Calculated properties

DFT-HSE06 gives wurtzite beryllium selenide (P6_3mc, No. 186) a CBM effective mass of 0.38 m₀.
DFT-PBEsol predicts that K3Ba6SbP2O3 (C2/m, No. 12) has a hole effective mass (harmonic mean over directions) of 0.173 m₀.
PET-MAD-S 1.6 (machine-learned potential) gives Au4AgGa (Cmmm) (remark: without LO-TO splitting) a highest optical phonon frequency at Γ of 155 1/cm.
r2SCAN+D3(BJ) predicts that C6H11NO5 (P1, No. 1) (at 1 GPa) has a volume of 7.6 A^3/atom. As measured, C6H11NO5 (P1) at ambient pressure has a volume of 8.15 Å³/atom (150 K, diffraction).
DFT-r2SCAN gives V2Co4PtGeSi4 (I4mm) (at 10 GPa) a (V − V_0)/V_0 of -4.032 %.
SevenNet-0+D3(BJ) (machine-learned potential) gives ScInGaAlS6 (R3) a C44 of 23.44 GPa, a Poisson's ratio (Voigt–Reuss–Hill average) of 0.323, a longitudinal sound velocity v_l (polycrystalline) of 5.154 km/s, a transverse acoustic velocity v_T in polycrystalline form of 2.636 km/s and an elastic Debye temperature θ_D of 327.7 K.
revTPSS predicts that Sn3PbO8 (tin lead oxide) (Pm, No. 6) has a strong-absorption edge at α = 10 × 10⁴ cm⁻¹ of 2.236 eV, a reflectivity at 589 nm of 20.00 %, a n at 589 nm of 2.538, an absorption index k at 589 nm of 0.414, a n at 193 nm of 2.093 and an absorption index k at 193 nm of 0.563.
HSEsol predicts that Fe4Ir2GaSi (P-4m2) has a calculated E_g of 0.00 eV.
DFT-HSE06 gives Rb2TeO2F4 (I4/m) a C33 of 25.45 GPa, a C44 of 6.24 GPa, a Poisson's ratio (Voigt–Reuss–Hill average) of 0.291, a longitudinal sound velocity v_l (polycrystalline) of 2.338 km/s, a transverse acoustic velocity v_T in polycrystalline form of 1.270 km/s and an elastic Debye temperature θ_D of 155.3 K.
PBE0 predicts that rock-salt YN (Fm-3m) (+2% uniaxial strain along [001], other dimensions held) has a calculated lowest direct bandgap of 2.241 eV. Experiment gives unstrained YN (Fm-3m) a smallest direct gap of 1.45 eV (powder, optical absorption edge).
DFT (LDA) gives PtTa2O6 (platinum tantalum oxide) (P4_2/mnm, No. 136) (remark: doubtful: it includes the strain energy of another functional's geometry) a heat of formation of -2.49 eV atom⁻¹.
PBEsol+DMFT predicts that VMoP2 (vanadium molybdenum phosphide) (P-3m1, No. 164) has a maximum dynamically screened moment of a d shell in the paramagnetic state of 0.345 μB, a highest instantaneous on-site magnetic moment of the d electrons of 1.895 μB and a mass enhancement m*/m of 1.215.
DFT-PBEsol predicts that diamond cubic Si (Fd-3m) has a volume of 20.1 A^3/atom. When it is measured, the volume is 20.02 Å³/atom (diffraction).
DFT-r2SCAN gives SrBi2TiO6 (strontium bismuth titanium oxide) (R3, No. 146) (at 6 GPa) a volume of 14.0 A^3/atom.
WC gives KBa2O6Br (R-3, No. 148) (remark: doubtful) a hole effective mass (harmonic mean over directions) of 4.176 m₀.
PET-OMat-S (machine-learned potential) predicts that CaCd2SSe2 (Imm2, No. 44) has a compression modulus of 42 GPa.
WC predicts that V3Cr3Sb2 (vanadium chromium antimonide) (R32, No. 155) (at 20 GPa) has a calculated E_g of 0.00 eV.
DFT-PBEsol gives Ag2Zn2F7 (silver zinc fluoride) (C2/m, No. 12) (remark: doubtful: the average over energy may be far from the value at the Fermi level itself, and can even change the other way) an electronic density of states near the Fermi level (within about 0.4 eV) of 0.391 states/eV per atom.
SevenNet-l3i5+D3(BJ) (machine-learned potential) gives Sr2AgO2Cl (R-3m, No. 166) (remark: without LO-TO splitting) a highest optical phonon frequency at Γ of 515 1/cm.
SOGGA predicts that Hf4Si2CP (P-3m1, No. 164) (remark: without LO-TO splitting) has a highest optical phonon frequency at Γ of 554 1/cm.
SevenNet-l3i5 (machine-learned potential) predicts that Mg2NiGaO6 (R3) has a G_VRH of 45.43 GPa, an E_Hill of 124.3 GPa, a C11 of 241.9 GPa, a C12 of 141.5 GPa, a C13 of 117.8 GPa and a C33 of 194.2 GPa.
LAK gives intermetallic NiCo3Ag3Cu (P-4m2, No. 115) (remark: doubtful: it includes the strain energy of another functional's geometry) a heat of formation of 0.48 eV atom⁻¹.
HISS predicts that intermetallic Ru5Ni3 (Im-3m, No. 229) has an electronic density of states near the Fermi level (within about 0.2 eV) of 0.397 states/eV per atom, a spin polarization near the Fermi level of 34.65 % and a maximum site-projected spin moment of 1.810 μB.
PET-OMAD-S (machine-learned potential) gives Ni6BBi2 (Fm-3m, No. 225) (+1% uniaxial strain along [110]) an energy difference ΔE with respect to the unstrained lattice of -0.093 meV/atom and a σ (uniaxial, tension positive) of 0.282 GPa.
r2SCAN+D3(BJ) predicts that sulphur (S) (Pnnm, No. 58) (-1.5% biaxial strain in the (001) plane) has a volume of 25.0 A^3/atom. As measured, unstrained S (Pnnm) has a volume of 26.05 Å³/atom (diffraction).
DFT-PBEsol predicts that Sr4N2FI (R-3m, No. 166) has a calculated lowest direct bandgap of 1.691 eV.
DFT-HSE06 predicts that MnFe4Co2Pd (P42/mmc) (remark: doubtful: it includes the strain energy of another functional's geometry) has a configurational energy (I4/mmm ordering taken as zero) of -7.600 meV/atom.
DFT-HSE06 gives LaCdPb (P63mc) (remark: doubtful) a volume of 28.8 A^3/atom.
DFT-r2SCAN predicts that oxygen (O) (C2/m, No. 12) (at 6 GPa) (remark: doubtful) has a hole effective mass (harmonic mean over directions) of 1.973 m₀.
G0W0+BSE predicts that ordered Zr0.5Ti0.5O2 (P-42_1m, No. 113) (+2% uniaxial strain along [001]) has a binding energy of the lowest Q = 0 exciton of 0.588 eV and a refractive index at λ = 589 nm from the Bethe–Salpeter equation of 2.464. In the lab, Zr0.5Ti0.5O2 (Pbcn) shows a refractive index of 2.2 (film, at 500 nm).
DFT-r2SCAN predicts that Ag3BiO4 (silver bismuth oxide) (I-42m, No. 121) (on the lattice of Ag3NbO4) has a nearest-neighbor distance averaged over all atoms of 2.115 Å and a mean Bi-site bond distance (CN = 4) of 2.030 Å.
r2SCAN+D3(BJ) gives SOBr2 (P2_1/m, No. 11) a CBM effective mass of 2.06 m₀.